{"compound": "monoclinic CsAgS₃", "space_group": "C2/c, monoclinic", "method": "r2SCAN+rVV10", "incompressibility [GPa]": 22}
{"compound": "orthorhombic Hf₂Ni₂IrPt₃", "space_group": "Cmmm, orthorhombic", "method": "r²SCAN", "largest local moment [Bohr magnetons]": 0.23, "magnetization [T]": 0.05, "spin polarization ratio at the Fermi energy (absolute value) [%]": 61, "min(E_non-FM) − EFM [meV per magnetic atom]": 6}
{"compound": "trigonal Rb₃KNa₂P₂", "space_group": "P3m1, trigonal", "method": "HSE", "computed bandgap [eV]": 0.93}
{"compound": "triclinic NbW₇O₂₄", "space_group": "P1, triclinic", "method": "r²SCAN", "computed bandgap [eV]": 0.00}
{"compound": "rhombohedral TlZnScTe₃", "space_group": "R3m, rhombohedral", "method": "HSE", "computed bandgap [eV]": 0.84}
{"compound": "double perovskite Sr₂NiIrO₆", "space_group": "P2₁/c, monoclinic", "method": "r²SCAN", "formation enthalpy [eV/atom]": -1.93}
{"compound": "hexagonal LaPd₂In", "space_group": "P6₃/mmc, hexagonal", "method": "r²SCAN", "incompressibility [GPa]": 88}
{"compound": "monoclinic Na₂O₂·2H₂O", "space_group": "C2/m, monoclinic", "method": "r2SCAN+rVV10", "net magnetic moment μ [Bohr magnetons per atom]": 0.00}
{"compound": "tetragonal Fe₂TiSi", "space_group": "P4/mmm, tetragonal", "method": "a learned potential, on a structure that the potential relaxed and DFT didn't", "V_MLIP (MLIP-relaxed geometry, not DFT-relaxed) [Å3/atom]": 11.48, "formation energy from a machine-learning potential on its own relaxed structure without DFT relaxation [eV/atom]": -0.477, "energy relative to competing phases from a machine-learning potential, on a geometry optimized with the potential but not with DFT [meV/atom]": 105}
{"compound": "orthorhombic Rb₃AuSi₄", "space_group": "Pmmn, orthorhombic", "method": "r2SCAN+rVV10", "shear modulus μ [GPa]": 13, "E [GPa]": 32}
{"compound": "Y12Pd2Pb3", "space_group": "I4/mmm", "method": "r²SCAN", "largest local moment [Bohr magnetons]": 0.03, "magnetization [T]": 0.02, "spin polarization ratio at the Fermi energy (absolute value) [%]": 11}
{"compound": "triclinic Li₇Ag₅Se₆", "space_group": "P1, triclinic", "method": "r²SCAN", "computed bandgap [eV]": 1.28}
{"compound": "hexagonal FeScO₃", "space_group": "P6₃/mmc, hexagonal", "experiment": "FeScO3 (R3c): ordered moment = 3.71 μB (for Fe, 5 K, neutron powder diffraction)", "method": "r2SCAN+U", "largest local moment [Bohr magnetons]": 3.81, "magnetization [T]": 0.00, "min(E_non-FM) − EFM [meV per magnetic atom]": -216}
{"compound": "monoclinic Cd₄SbI₅", "space_group": "Cm, monoclinic", "method": "r²SCAN", "density [g cm⁻³]": 4.71, "formation energy with respect to competing phases [meV/atom]": 2, "E_coh per atom [eV/atom]": 1.89}
{"compound": "MgAlV3N5", "space_group": "P3m1", "method": "r²SCAN", "shear modulus μ [GPa]": 221, "E [GPa]": 528}
{"compound": "tetragonal Ti₂SiO₅", "space_group": "I4₁/amd, tetragonal", "method": "r2SCAN+U", "V/N [Å3/atom]": 11.8}
{"compound": "cubic Hf₂TcRh", "space_group": "Fm3̄m, cubic", "method": "r²SCAN", "formation enthalpy [eV/atom]": -0.84}
{"compound": "orthorhombic Tm₅Al₂Si", "space_group": "Fmmm, orthorhombic", "method": "GGA-PBEsol", "energy to promote an f electron to empty band states (Hubbard-I limit) [eV]": 4.4}
{"compound": "orthorhombic Ra₂PbO₄", "space_group": "Pnma, orthorhombic", "method": "r²SCAN", "density [g cm⁻³]": 8.19, "formation energy with respect to competing phases [meV/atom]": 113, "E_coh per atom [eV/atom]": 4.45}
{"compound": "Mg4Te3S", "space_group": "I-42m", "method": "HSEsol", "net magnetic moment μ [Bohr magnetons per atom]": 0.00}
{"compound": "tetragonal UCu₂Si₂", "space_group": "I4/mmm, tetragonal", "method": "GGA-PBE", "formation enthalpy [eV/atom]": -0.32}
{"compound": "triclinic Cu₅Ti₂I₁₃", "space_group": "P1, triclinic", "method": "HSE", "computed bandgap [eV]": 0.93}
{"compound": "Rb3Cr2H9", "space_group": "R3m", "method": "r²SCAN", "density [g cm⁻³]": 2.73, "formation energy with respect to competing phases [meV/atom]": -27, "E_coh per atom [eV/atom]": 2.39}
{"compound": "triclinic iron vanadate", "experiment": "optical gap = 2.1 eV", "method": "r2SCAN+U", "computed minimum direct band gap [eV]": 2.61}